{"compound": "SrGe2I6", "space_group": "C2/m", "system": "+1% biaxial strain in the (001) plane", "method": "GW (G0W0@r2SCAN)", "calculated band gap Eg [eV]": 3.36}
{"compound": "NaCl-type GaTe", "system": "at 4 gigapascals", "measured": "GaTe (C2/m) at ambient pressure: volume = 29.94 Å³/atom (diffraction)", "method": "optB88-vdW", "cell volume per atom [Å^3/atom]": 24.3}
{"compound": "Kr", "space_group": "Im-3m, cubic", "system": "at 3 gigapascals", "method": "LDA", "cell volume per atom [Å^3/atom]": 31.0}
{"compound": "Ca4ZnCu5In2", "space_group": "Amm2, orthorhombic", "system": "with the lattice vectors of Ca4ZnCu5Al2", "method": "PBEsol", "calculated band gap Eg [eV]": 0.00}
{"compound": "Co2PdFe4", "space_group": "I4mm, tetragonal", "system": "+1.6% equibiaxial strain in (110)", "method": "PBEsol", "N(E) within ~0.2 eV of EF [states/eV per atom]": 0.710, "spin polarisation in the vicinity of the Fermi level [%]": -36.53, "largest local spin magnetic moment μ_spin [μ_B]": 2.821, "energy relative to the unstrained structure [meV per atom]": 6.048, "average in-plane normal stress (+ tensile, − compressive) [GPa]": 5.130}
{"compound": "Zn4Cd6SeSTe8", "space_group": "P1, triclinic", "system": "-1% equibiaxial strain in (001)", "method": "PBEsol", "cell volume per atom [Å^3/atom]": 29.7}
{"compound": "ReRuFeAl", "space_group": "F-43m, cubic", "method": "PBEsol", "cell volume per atom [Å^3/atom]": 13.1}
{"compound": "dolomite-type MgCdC2O6", "space_group": "R-3, rhombohedral", "system": "under uniaxial strain of -4.5% in the [11-20] direction", "method": "HSE06+BSE", "lowest direct exciton binding energy [eV]": 1.981, "excitation energy of the lowest-lying bright excitonic state [eV]": 5.623, "refractive index at 589 nm including excitonic effects": 1.808}
{"compound": "Cu2RhCl6", "space_group": "R-3, rhombohedral", "method": "rVV10", "remark": "doubtful: the cell is unstable against strain in DFT", "single-crystal elastic constant C11 [GPa]": 27.71, "single-crystal elastic constant C12 [GPa]": 48.03, "single-crystal elastic constant C13 [GPa]": 10.72, "single-crystal elastic constant C33 [GPa]": 35.00, "single-crystal elastic constant C44 [GPa]": 5.69}
{"compound": "WSn3S6Se2", "space_group": "Pm, monoclinic", "method": "rev-vdW-DF2", "N(E) within ~0.4 eV of EF [states/eV per atom]": 0.208}
{"compound": "Ta3Mn8Hg", "space_group": "P3m1, trigonal", "method": "PBEsol", "total magnetic moment per atom [μB per atom]": 0.07}
{"compound": "C6H8N3S5Re", "space_group": "P-1", "method": "HSE06+D3(BJ)", "heat of formation [eV per atom]": -0.14}